DFT results

Calculations on orthorhombic dichromium boride with r2SCAN meta-GGA yield a ρ of 6.74 g/cm^3, an energy above the convex hull of competing phases of 58 meV atom⁻¹, an atomization energy per atom of 4.61 eV per atom and an electronic DOS g(E<sub>F</sub>) of 0.45 per eV per atom. Measurements on it find a density of 6.53 g/cm³ (orthorhombic, calculated from the unit cell). With r2SCAN+D4, we obtain for SbSiTe3 (space group R-3) a ΔE<sub>f</sub> of -0.1 eV per atom. Calculations on spinel cadmium aluminate (space group Fd-3m, no. 227) with r2SCAN meta-GGA yield a ΔE<sub>f</sub> of -2.7 eV per atom. As measured, CdAl2O4 (Fd-3m) has a formation enthalpy of -1917 kJ/mol (298 K, Kubaschewski's thermochemical tables). With r2SCAN meta-GGA, we obtain for Co<sub>7</sub>Al<sub>3</sub> (space group P4/mmm, no. 123) (remark: the magnetic order is undecided) a highest magnetic moment on any atom of 2.09 μ_B, a μ_0M_s of 0.91 T, a spin polarization ratio at the Fermi energy (absolute value) of 53 % and an energy advantage of parallel spin alignment over the best alternative arrangement of 1 meV per magnetic atom. Calculations on SrAu<sub>2</sub>O<sub>4</sub> (space group I4<sub>1</sub>/a, no. 88) with r2SCAN+U yield a ρ of 9.22 g/cm^3 and an energy above the convex hull of competing phases of -220 meV atom⁻¹. With HSE06 hybrid DFT, we obtain for manganese tungstate (space group P2/c, no. 13) (temperature: 300) a 4ph share of the total scattering rate of heat-carrying phonons at room temperature (HSE06 phonon BTE) of 6.5 % and a mean free path above which phonons carry half of the heat at room temperature (Boltzmann transport, HSE06) of 13.0 nm. Calculations on HfAl2 (space group P63/mmc) with a learned potential, harmonic, on a structure that the potential relaxed and DFT didn't yield a wavenumber of the lowest-lying q = 0 optical phonon computed with an ML potential (negative for an unstable mode) of 95 cm⁻¹, a highest Γ-point phonon frequency without LO-TO splitting (machine-learning potential) of 492 cm⁻¹, a MLIP-predicted frequency of the softest cell-doubling mode (negative for an unstable mode) of 62 cm⁻¹, an imaginary soft-mode frequency from an ML potential (most negative value, 0 if none) of 0 cm⁻¹, a highest phonon wavenumber calculated with a machine-learning force field of 492 cm⁻¹ and an average phonon frequency from a machine-learning interatomic potential of 225 cm⁻¹. Calculations on magnesium zirconate (space group R3c, no. 161) with r2SCAN meta-GGA yield a maximum directional lattice thermal conductivity at 600 K from the Boltzmann transport equation with r2SCAN of 5.23 W/(m·K). Calculations on AgZn<sub>2</sub>InS<sub>4</sub> (space group I-4, no. 82) (temperature: 900, bands: hse06, carriers: holes, doping: 19) with phonons at Γ and the response to a field (r2SCAN) yield a static dielectric constant used in AMSET of 9.2 and an effective energy of the polar optical phonons of 37 meV. Calculations on Nb2Co3Si (space group P63/mmc) with r2SCAN meta-GGA yield a spin polarization P of the electric current (P < 0 for minority spin) of 0.00 %, a smallest unscreened plasma frequency for any polarisation direction of 2.28 eV, a maximum plasma frequency over all directions of 2.65 eV, a ρ<sub>0λ</sub> of 15.8 10⁻¹⁶ Ω m², a minimum ρλ over the transport axes of 13.0 10⁻¹⁶ Ω m² and a resistivity × electron MFP, worst axis of 17.8 10⁻¹⁶ Ω m². With r2SCAN+rVV10, we obtain for zinc-blende InP (space group F-43m) a theoretical electronic band gap of 1.1 eV. Measurements on it find a band gap of 1.34 eV (zincblende, 300 K, direct). With HSE06 hybrid DFT, we obtain for InGa<sub>2</sub>N<sub>3</sub> (space group Cmc2<sub>1</sub>, no. 36) a ΔE<sub>f</sub> of -0.3 eV per atom. With r2SCAN0, of the electrons alone, at long wavelengths, we obtain for Y<sub>4</sub>Zr<sub>3</sub>O<sub>12</sub> (space group P-1, no. 2) a Δn of 0.046 and a n of 1.949. With r2SCAN+rVV10, we obtain for In<sub>2</sub>TeSe<sub>4</sub> (space group I4/m, no. 87) a maximum directional lattice thermal conductivity at room temperature from the Boltzmann transport equation with r2SCAN of 3.85 W/(m·K). Calculations on CaLaCr<sub>2</sub>O<sub>6</sub> (space group Pmn2<sub>1</sub>, no. 31) with r2SCAN+U yield a ΔE<sub>f</sub> of -2.9 eV per atom. With r2SCAN+U, we obtain for manganese(II) arsenate (space group P2<sub>1</sub>/c, no. 14) (remark: the magnetic order is undecided) a highest magnetic moment on any atom of 4.25 μ_B, a μ_0M_s of 0.34 T and an energy advantage of parallel spin alignment over the best alternative arrangement of -9 meV per magnetic atom.